First-principles data

Q: What does DFT (PBEsol) give for Fe3Pt2Ni5 [P4/mmm] (remark: doubtful)?
A: The magnetocrystalline anisotropy (positive for an easy axis) is -0.172 meV/atom and the magnetocrystalline anisotropy per volume (positive for an easy axis) is -2.349 MJ/m³.

Task: estimate the GW (G₀W₀@r²SCAN) result for InGaSSe [R3m] (+1.6% biaxial strain in the (0001) plane, other dimensions held).
Answer: theoretical smallest direct gap 1.492 eV

Q: What does HSE12s give for LaCrCl2F4 [I4/mmm] (+2% equibiaxial strain in (001))?
A: The largest spin moment on one atom is 2.904 μB.

Task: estimate the MACE-MPA-0 (machine-learned potential) result for Ta8Ru3Zn [P4/mmm].
Answer: bulk modulus 229 GPa

Task: estimate the BEEF-vdW result for La3Y2AlO9 [P3m1].
Answer: theoretical band gap 2.70 eV

Q: What does r2SCAN meta-GGA give for cobalt metagermanate [R32] (alternating spin-up and spin-down (10-10) planes)?
A: The net moment is 0.00 μB per atom.

Task: estimate the r²SCAN+SOC result for L12-ordered AgCu3.
Answer: energy of formation 0.10 eV per atom

Task: estimate the HSE06 hybrid DFT result for DyHO2 [P21/m] (remark: doubtful).
Answer: theoretical band gap 5.11 eV

Q: What does PET-OMat-S (machine-learned potential) give for Zr4MoGa3 [I4/mcm] (at 8 GPa)?
A: The volume is 17.9 Å³ per atom.

Q: What does HSE06 hybrid DFT give for V2CSb [P63/mmc]?
A: The theoretical band gap is 0.00 eV.

Q: What does rVV10 give for C16H10CdN4O2 [P-1]?
A: The volume is 10.1 Å³ per atom.

Q: What does PBEsol+DMFT give for Nb3TaMo4 [P4/mmm]?
A: The largest lasting moment of a d shell in the paramagnet is 0.048 μB, the largest instantaneous moment of a d shell is 1.754 μB and the mass enhancement of the quasiparticles is 1.088.

Task: estimate the DFT (PBEsol) result for Cu4Cd2SnSiS2Se6 [Cm] (uniaxial [001] strain of +2%).
Answer: energy relative to the unstrained cell 1.688 meV/atom and uniaxial stress, positive in tension 1.275 GPa

Q: What does mBEEF give for Mo2S3 [P21/m] (+2.25% biaxial strain in the (001) plane, other dimensions held) (remark: doubtful: the average over energy may be far from the value at the Fermi level itself, and can even change the other way)?
A: The density of states within about 0.2 eV of the Fermi level is 0.396 states/eV per atom.

Task: estimate the TPSS result for CsCoCl3 [P63/mmc] (+2.25% biaxial strain in the (0001) plane).
Answer: largest spin moment on one atom 2.542 μB
When unstrained CsCoCl3 (P63/mmc) is measured, the ordered moment is 3.11 μB (single crystal, for Co, neutron diffraction).

Q: What does GLLB-SC give for ordered BeCl1.5I0.5 [Cm]?
A: The mean electron mass is 0.63 electron masses.